DFT results

Bi2Ge2TeSe4 [P-3m1] / r2SCAN+rVV10 / mean atomic volume: 27 Å^3/atom
TlAsO₃ [#162] / r2SCAN / electron effective mass m*: 0.42 m_0
Na5SbS4Br2 [Amm2] / PBEsol / maximum energy harvesting figure of merit e31,f²/ε: 9.6 GPa
m-GaTe, gap: HSE06, wavelength: 589, thickness: 500 / an independent-particle absorption spectrum (r2SCAN+rVV10, shifted to HSE06's gap) / calculated absorption onset offset E_onset − Eg: 0.30 eV / difference in optical absorption threshold between polarizations: 0.50 eV / optical absorption coefficient α at 589 nm: 2.70 per μm / maximum theoretical power conversion efficiency (PCE) of a solar absorber layer 500 nm thick: 22.1 % / refractive index at 589 nm: 3.48 / Δn(589 nm): 0.147
CsICl2 [R-3m], temperature: 300, bands: hse06, carriers: holes, doping: 19 / derived from HSE06 and from r2SCAN's bands fitted to HSE06's (with spin-orbit coupling) / calculated SOC-corrected band gap: 3.17 eV
Ba3AsBr3 [P2/m] / r2SCAN / calculated smallest direct band-gap energy Eg,dir: 1.52 eV
BaTaO3 [Pm-3m], wavelength: 496, thickness: 200 / r2SCAN / reflectivity difference ΔR between polarisations at λ = 496 nm: 0 points
Ba₂SrBr₆ [#139] / r2SCAN+rVV10 (remark: without LO-TO splitting) / top zone-centre optical mode: 145 cm⁻¹
Ca₂Pb₇F₁₈ [#136] / HSE06 / calculated smallest direct band-gap energy Eg,dir: 5.97 eV
TlSn4SbO12 [P21212] / r2SCAN / ε∞ (r2SCAN): 4.57
KScS2 [R-3m] / r2SCAN / E_f: -2.0 eV/atom
Zr2InN [P63/mmc] / r2SCAN / r2SCAN plasma frequency: 3.74 eV / ρ(300 K) for 8 nm × 8 nm wire from r2SCAN: 48.5 μΩ cm / r2SCAN electron-phonon resistivity at 77 K in the Ziman approximation: 4.01 μΩ cm / temperature coefficient of the phonon-limited resistivity at 300 K in r2SCAN: 0.39 % per K / electron mean free time in the Drude model at 300 K: 11.1 fs / ratio of the largest to the smallest principal resistivity calculated with r2SCAN: 1.1
NaCeBr₅ [#82] / r2SCAN+rVV10 / total magnetic moment per atom: 0.0 μB/atom
TaSb [I41md], no spin / r2SCAN / ρ: 11.92 g/cm3 / cohesion energy: 5.23 eV/atom / electronic density of states at the Fermi level N(EF): 0.088 per eV per atom
tetragonal NiZn / r2SCAN, from the optical spectrum / ωp,intra: 6.47 eV
Ba₂ZnGe₃ [#44] / r2SCAN+rVV10 / mean atomic volume: 27 Å^3/atom
Li₆BeAlSi [#187] / r2SCAN / mean atomic volume: 14 Å^3/atom
orthorhombic NbO(PO4) [Pnma] / r2SCAN / E_f: -2.7 eV/atom
CrSeI [#131] / r2SCAN+rVV10 / calculated smallest direct band-gap energy Eg,dir: 0.06 eV
rock-salt GaN [#225] / r2SCAN+rVV10 / electron effective mass m*: 0.25 m_0 [expt.: GaN (phase not stated): electron mass 0.2 m_e (isotropic, conduction band minimum)]
B2 ScRu / r2SCAN / volume-normalized absorption cross-section of a small spherical particle in water, averaged over λ = 700–1350 nm: 10.1 μm² per μm³ / volume-normalized absorption cross-section of a small spherical particle in water, averaged over λ = 400–700 nm: 15.3 μm² per μm³
Pb₂OClF [#67] / HSE06 / calculated band gap Eg: 3.6 eV
NaAuSn [Pnma] / r2SCAN / logarithmic moment ω_log of the Eliashberg spectral function at the r2SCAN level: 7.2 meV / r2SCAN-calculated λ × mean-squared phonon energy: 36 meV²
Ra₂TiO₄ [#12], temperature: 300 / r2SCAN / four-phonon contribution to the total scattering rate of heat-carrying phonons at 300 K (BTE, r2SCAN): 19 % / phonon MFP at 50% of cumulative κL at 300 K from the Boltzmann transport equation with r2SCAN: 9.9 nm
Al₄As₂O₉ [#165] / r2SCAN / E_f: -2.6 eV/atom
NbOBr₂ [#5] / r2SCAN / maximum eigenvalue of the hole effective-mass tensor: 33.56 m_0 / m*_DOS,h: 16.18 m_0 / splitting between the top two valence bands at the VBM: 1.27 eV / smallest energy separation to the next band among states near the valence band maximum: 1.15 eV
rock-salt KCl [Fm-3m], (210) surface / r2SCAN+rVV10 / E_surf: 0.3 J m⁻² [expt.: KCl (Fm-3m): surface energy 0.11 J/m² (298 K)]
rhombohedral As₂Te₃ / optB86b-vdW / ρ: 6.29 g/cm3 / energy above the convex hull of competing phases: 6 meV atom⁻¹ [expt.: As2Te3 (monoclinic, C2/m): density 6.25 g/cm³]
La₂O₂S [#38] / r2SCAN / mean atomic volume: 21 Å^3/atom [expt.: La2O2S (P-3m1): volume 19.70 Å³/atom (diffraction)]
LiIBr2 [P42/m] / r2SCAN+D4 / electron effective mass m*: 0.81 m_0
LiCa2IO6 [R-3] / G0W0 with the Bethe-Salpeter equation (from r2SCAN) / lowest direct excitonic transition energy from G₀W₀ and the Bethe–Salpeter equation: 4.74 eV / calculated excitonic binding energy entering the optical bandgap: 1.35 eV
Sn₂As₂Te₅ [#164] / r2SCAN+rVV10 / E_f: -0.1 eV/atom